First-principles data

MoTi₂C₂Si in P6̄m2, No. 187 by r²SCAN => DOS within ~0.4 eV of EF 0.402 states/eV per atom
corundum-type vanadium trioxide in R3̄c, No. 167, (101̄1) surface, thickness t = 7.9 Å by r²SCAN (remark: doubtful) => DOS within ~0.2 eV of EF 0.432 states/eV per atom, degree of spin polarisation around EF 51.91 %, maximum atom-resolved spin moment 1.736 μ_B
AlCsTe₂ in C2/c, No. 15, (100) surface, thickness t = 11.1 Å by BLYP (remark: doubtful: it includes the strain energy of another functional's geometry) => surface energy γ 0.15 J/m^2
AuPd in Pmma, No. 51, (100) surface, thickness t = 7.0 Å by r²SCAN => work function 5.34 eV
C15 Cr₂Nb by HSE12s => atomic volume 13.4 A^3/atom; vs expt.: volume 14.13 Å³/atom (diffraction)
PuRb₂Cl₆ in P3̄m1, No. 164 by HSE06 => theoretical occupied-unoccupied gap 2.960 eV, maximum atom-resolved spin moment 4.241 μ_B
Hf₂ScN₃ in P3̄m1, No. 164, (112̄0) surface, thickness t = 9.5 Å by r²SCAN+SOC => DOS within ~0.2 eV of EF 0.449 states/eV per atom
Sn₂In₃PtSr₃ in P31m, No. 157, neutral Sn-site vacancy (VSn), 27 atoms per supercell, pure elements as reference by GGA-PBEsol (remark: doubtful) => E_form 1.13 eV
ZnZr₂N in R3̄m, No. 166, (112̄0) surface, thickness t = 4.9 Å by HISS+SOC => DOS within ~0.2 eV of EF 0.423 states/eV per atom
YLa₄Mg₃ in P4/mmm, No. 123, Ba-for-La substitution (BaLa) (13-fold site), 1 of 16 replaced by r²SCAN => energy of substitution 0.56 eV
AlVTi₄ in Amm2, No. 38 by PET-MAD-S 1.6 (machine-learned potential) => heat of formation -0.11 eV atom⁻¹
CoMoSi in F4̄3m, No. 216, (110) surface, thickness t = 5.8 Å by PET-OMat-S (machine-learned potential) => surface energy γ 1.95 J/m^2